HfThSi$_{2}$O$_{8}$ (I$\bar{4}$m2) | GGA-PBEsol | static dielectric constant: 13
GeP (C2/m) | PBE+D3(BJ) | volume: 20 Å³ per atom [lab value: volume = 20.75 Å³/atom (90 K, diffraction)]
zinc blende TaC | r2SCAN meta-GGA (remark: doubtful: it includes the strain energy of another functional's geometry) | formation energy: -0.3 eV per atom [lab value: TaC (Fm-3m): formation enthalpy = -144.1 kJ/mol (298 K)]
ilmenite CdSnO$_{3}$ (R$\bar{3}$), (11$\bar{2}$0) slab, 11.0 Å thick film | GGA-PBEsol | electron affinity: 5.7 eV
Si$_{2}$CGe (Pmn2$_{1}$), (110) slab, 9.2 Å thick film | GGA-PBE | density of states within about 0.2 eV of the Fermi level: 0.233 states/eV per atom
wurtzite MgTe, (11$\bar{2}$0) slab, 11.4 Å thick film | MACE-MPA-0+D3(BJ) (machine-learned potential) | surface energy: 0.5 J/m²
monoclinic Ga$_{2}$O$_{3}$, (100) slab, 17.9 Å thick film | PBEsol+D3 | ionization potential: 7.1 eV
Sn$_{4}$Ge$_{3}$ (C2/m), (001) slab, 12.3 Å thick film | GGA-PBE | work function: 4.2 eV